Within RPA@r2SCAN, AgCuSn (I4mm) (remark: doubtful: it includes the strain energy of another functional's geometry) is found to have a formation energy of 0.1 eV per atom.
RhCu2Ga (P4/mmm) was studied in MACE-MPA-0 (machine-learned potential), where its formation energy equals -0.3 eV per atom.
the lithium yttrium sulfide LiYS₂ (I4₁/amd, #141) was studied in WC (remark: doubtful: it includes the strain energy of another functional's geometry), where its formation energy equals -1.9 eV per atom.
Within hybrid DFT (HSE06), BaSrCdMoO6 (F-43m) is found to have a formation energy of -2.3 eV per atom.
Within DFT (LDA), the rubidium potassium palladium bromide RbKPdBr₄ (Pmmm, #47) is found to have a formation energy of -1.4 eV per atom.
NbPtGa intermetallic (F4̄3m, #216) was studied in DFT (LDA), where its formation energy equals -0.6 eV per atom.
Within MACE-MPA-0 (machine-learned potential), Cs2RuBrCl5 (I4mm) is found to have a formation energy of -1.4 eV per atom.
Pb3CdTeS3 (Pmmm) was studied in r2SCAN+rVV10+SOC, where its formation energy equals -0.5 eV per atom.
the iridium silicide Ir₃Si₂ (P3̄m1, #164) was studied in RPA@r2SCAN, where its formation energy equals -0.6 eV per atom.
the iridium germanide IrGe (P2₁3, #198) was studied in hybrid DFT (HSE06), where its formation energy equals -0.3 eV per atom. Measurements on IrGe (Pnma) find a formation enthalpy of -66.2 kJ/mol (by direct synthesis calorimetry).
the sodium strontium lanthanum selenide NaSr₂LaSe₄ (P2/m, #10) was studied in DFT (LDA), where its formation energy equals -1.9 eV per atom.
Sc₆Ni₂PdZn₃ intermetallic (Cmmm, #65) was studied in DFT (r2SCAN), where its formation energy equals -0.5 eV per atom.